orthorhombic Ba₄AsBr₅ in Immm, orthorhombic, (100)-oriented surface, film thickness 9.7 Å | HSE06 | calculated electronic band gap 1.69 eV
orthorhombic Cr₂NiB₂ in Immm, orthorhombic, (010)-oriented surface, film thickness 10.8 Å | TM | density of states within about 0.2 eV of the Fermi energy 0.661 states/eV per atom
monoclinic GeBiSbSe₄ in Pm, monoclinic | r2SCAN+rVV10 | heat of formation -0.28 eV per atom
rhombohedral CoOsF₆ in R3̄, rhombohedral, (112̄0)-oriented surface, film thickness 13.0 Å | r2SCAN | average nearest-neighbor distance ⟨dNN⟩ 1.919 Å | slab thickness between the outermost nuclei 12.89 Å | shortest nearest-neighbor distance 1.800 Å
trigonal TiTaNb₂Co₈ in P3m1, trigonal, Pt_Co defect (site 4 of 4), site fraction 1/24 | PBEsol | substitution energy -0.27 eV
La2Fe2O3S2 in I4/mmm, (100) surface, 7.9 Å film | HSE06 (remark: doubtful: the run may have ended in a false, metastable or unconverged electronic or spin state) | net magnetic moment μ 0.59 μB per atom
tetragonal VMo₄GeSi₂ in I4/mcm, tetragonal, (101)-oriented surface, film thickness 6.5 Å | HSEsol | calculated electronic band gap 0.00 eV
hexagonal ordered W₀.₅Mo₀.₅S₀.₅Se₁.₅ in P6̄m2, hexagonal, V_Se× defect (site 3 of 3), supercell size: 36 atoms, reference: pure elements | r2SCAN+D3(BJ) | formation enthalpy 3.03 eV
monoclinic Zr₂TiC₂ in C2/m, monoclinic | r2SCAN | a 10.41 Å | lattice constant b 4.702 Å | c-axis length 6.445 Å
K2Na2Zn3CdBi2Sb2 in Cm | r2SCAN | heat of formation -0.39 eV per atom
SnMoTe4 in P-6m2, neutral Sn vacancy, 24-atom cell | rVV10 | density of states within about 0.4 eV of the Fermi energy 0.526 states/eV per atom
orthorhombic LaInSe₂ in Pmc2₁, orthorhombic | r2SCAN | calculated electronic band gap 0.27 eV
monoclinic Cu₂VSe₃S in Cm, monoclinic | vdW-DF (remark: doubtful: it includes the strain energy of another functional's geometry) | alloy formation enthalpy from the P4̄2m parent compounds Cu₂VS₄ and Cu₂VSe₄ -1.870 meV per atom
wurtzite indium arsenide | PBEsol | C44 21.02 GPa | Poisson's ratio (Voigt–Reuss–Hill average) 0.302 | speed of sound (longitudinal, polycrystalline) 4.000 km s⁻¹ | vt (polycrystal) 2.131 km s⁻¹ | Debye temperature from elastic constants 232.9 K; vs observed: InAs (F-43m): Poisson's ratio = 0.282 (isotropic average of measured elastic constants), longitudinal speed of sound = 4.28 km/s, transverse speed of sound = 2.35 km/s; InAs (sphalerite, F-43m): Debye temperature = 249 K
monoclinic ordered In₀.₂₅Ga₀.₇₅P₀.₇₅As₀.₂₅ in Pm, monoclinic, P_In× defect, supercell size: 32 atoms, reference: pure elements | PBEsol | formation enthalpy 1.95 eV
monoclinic ordered Ge₀.₉₃₇₅Si₀.₀₆₂₅ in Cm, monoclinic, Si_Ge× defect (site 14 of 15), 64-atom supercell, Ge-rich conditions | MACE-MPA-0 (machine-learned potential) | formation enthalpy 0.01 eV